compound, space group, system, functional, result, measured
Zr2N2O, I4/mmm, "(101) surface, 11.3 Å film", HISS, calculated band gap 3.70 eV, -
TiCoAl, P63/mmc, "(10-10) surface, 7.2 Å film", r2SCAN, vacuum work function 3.27 eV, -
tetragonal Ti9InAl2, "P4/mmm, No. 123", "neutral Al vacancy defect (VAl), supercell size: 24 atoms", r2SCAN, density of states within about 0.4 eV of the Fermi energy 1.259 states/eV per atom, -
monoclinic Fe3Co6NiPd5, "Cm, No. 8", -, EAM (force field), bulk modulus B0 167 GPa, -
monoclinic In3Ga2Al3As8, "Cm, No. 8", "substitutional S on the As site (SAs) (site 4 of 8), 1/24 substitution", PBEsol, calculated electronic gap between occupied and empty levels 0.000 eV, -
tetragonal CaIn2Ga2, "I4/mmm, No. 139", "neutral In antisite on the Ga site (InGa), 25-atom supercell, referenced to the pure elements", r2SCAN+D3(BJ)-ATM, formation energy E_f 0.28 eV, -
tetragonal La2RuIrP2O2, "P-4m2, No. 115", "neutral P vacancy defect (VP), supercell size: 32 atoms", vdW-DF2, density of states within about 0.4 eV of the Fermi energy 0.193 states/eV per atom, -
CaMoO4, C2/c, -, HSE06, calculated largest eigenvalue gap in the neighborhood of the Fermi level 5.065 eV; calculated electronic gap between occupied and empty levels 5.065 eV, "CaMoO4 (tetragonal scheelite, I41/a): band gap = 4.5 eV (single crystal, optical absorption)"